Simulation summary

With GFN1-xTB (tight binding), we obtain for Ag3IBr2 [P-3m1] a V/N of 26.4 Å³/atom. With GGA-PBE, we obtain for NaAg4Sb2 [R-3m, No. 166] a V/N of 23.3 Å³/atom. In experiments on GeTe (Fm-3m), the volume is 27.16 Å³/atom (diffraction). Calculations on GeTe [Pnma] with rev-vdW-DF2 yield a V/N of 28.6 Å³/atom. With PET-OMat-S (machine-learned potential), we obtain for IrCoAgAl [F-43m, No. 216] a V/N of 14.2 Å³/atom. With GFN1-xTB (tight binding), we obtain for 2H-WSSe ((0001) plane strained biaxially by +2%) a V/N of 18.4 Å³/atom. Calculations on GaAlO3 [R3m, No. 160] ((0001) plane strained biaxially by -1%) with TPSS yield a V/N of 9.7 Å³/atom. With MS2, we obtain for In2AlGaN4 [Cm, No. 8] ((100) plane strained biaxially by +1%) a V/N of 13.2 Å³/atom. Calculations on B1 HfC (at 10 GPa) with GGA-PBEsol yield a V/N of 11.8 Å³/atom.